Q: What does HSEsol give for VTlF2 in R-3m?
A: The calculated band gap is 0.00 eV.

Q: What does DFT-HSE06 give for a (100)-oriented film of ZrMo4 (approx. thickness: 7 Å, orientation: {210} (parent cubic basis), substitution: Cr for outermost Mo)?
A: The calculated band gap is 0.00 eV.

Q: What does DFT-PBEsol give for a (110)-oriented film of Cu8Sb (roughly 11 Å in thickness, outermost Cu sites occupied by Mn)?
A: The calculated band gap is 0.00 eV.

Task: estimate the DFT-HSE06 result for a (110)-oriented film of CaMgY2 (approximately 8 Å thick, indexed in the ordered unit cell, with Sr on the outermost Ca sites).
Answer: calculated band gap 0.00 eV

Task: estimate the DFT-PBEsol result for a (100) slab of MnP-type RhAs (5.6 Å thick layer).
Answer: calculated band gap 0.00 eV
In experiments on bulk RhAs (B31, Pnma), the band gap is 0 eV (a metal, no gap).

Task: estimate the DFT-HSE06 result for a (010) film of VMo3 (about 9 Å thick ({110} on the underlying cubic axes), with Ta for the outermost V).
Answer: calculated band gap 0.00 eV

Task: estimate the HISS+SOC result for a (110) slab of CaLaAuZn in F-43m (10.3 Å thick layer).
Answer: calculated band gap 0.00 eV

Q: What does vdW-DF-cx give for a (110)-oriented film of CaScZnGa (roughly 7 Å in thickness, outermost Ca sites occupied by La)?
A: The calculated band gap is 0.00 eV.

Q: What does DFT-HSE06 give for Sn in Cmcm (remark: doubtful)?
A: The calculated band gap is 0.42 eV.
As measured, Sn (α (gray tin)) has a band gap of 0.0 eV.

Task: estimate the optB88-vdW result for a (001) slab of PtCu4 in I4/m (3.7 Å thick layer).
Answer: calculated band gap 0.00 eV

Q: What does HISS give for a (110) slab of MgY2Ag in P4/mmm (7.8 Å thick layer)?
A: The calculated band gap is 0.00 eV.

Q: What does rSCAN give for a (001) slab of RuAl2 in Fddd (11.0 Å thick layer)?
A: The calculated band gap is 0.00 eV.
When bulk RuAl2 (Fddd) is measured, the band gap is 0.3 eV (polycrystal, 95% dense, Arrhenius fit of resistivity above 500 K).

Q: What does DFT-HSE06 give for a (100) slab of Au8Al in C2/m (8.8 Å thick layer)?
A: The calculated band gap is 0.00 eV.

Q: What does DFT (LDA) give for a (110) slab of TiV2Mo in F-43m (4.3 Å thick layer)?
A: The calculated band gap is 0.00 eV.

Task: estimate the DFT-HSE06 result for TiRh2Si in I4/mmm.
Answer: calculated band gap 0.00 eV

Q: What does PBEsol+DMFT give for a (010) slab of Pt6Ni5P in Immm (10.4 Å thick layer)?
A: The calculated band gap is 0.00 eV.

Q: What does DD-r2SCANH give for LiCaMgSiN3 in C2/m?
A: The calculated band gap is 4.97 eV.
Experimentally, LiCaMgSiN3 (C2/m) has a band gap of 4.6 eV (powder, doped, UV/vis reflectance edge).

Q: What does DFT-HSE06 give for a (100) slab of Cs2NiCl5 in I4mm (18.0 Å thick layer)?
A: The calculated band gap is 1.79 eV.

Q: What does RS-DDH give for RbMg3CdP3 in Pmm2?
A: The calculated band gap is 2.00 eV.

Task: estimate the DFT-HSE06 result for a (100) slab of Ga2Al3O8 in C2/m (13.5 Å thick layer).
Answer: calculated band gap 0.00 eV

Q: What does DFT-HSE06 give for Rb2AgCl7 in C2/m?
A: The calculated band gap is 1.82 eV.

Task: estimate the DFT-HSE06 result for a (110) slab of MgInSnBi in P4mm (7.3 Å thick layer).
Answer: calculated band gap 0.00 eV

Q: What does rev-vdW-DF2 give for a (001) film of Pd2Au5Ag2 (about 8 Å thick (on the ordered crystal's own axes), with Zn for the outermost Au)?
A: The calculated band gap is 0.00 eV.

Task: estimate the DFT-HSE06 result for a (100) slab of Sc5GeTe5 in C2/m (18.1 Å thick layer).
Answer: calculated band gap 0.00 eV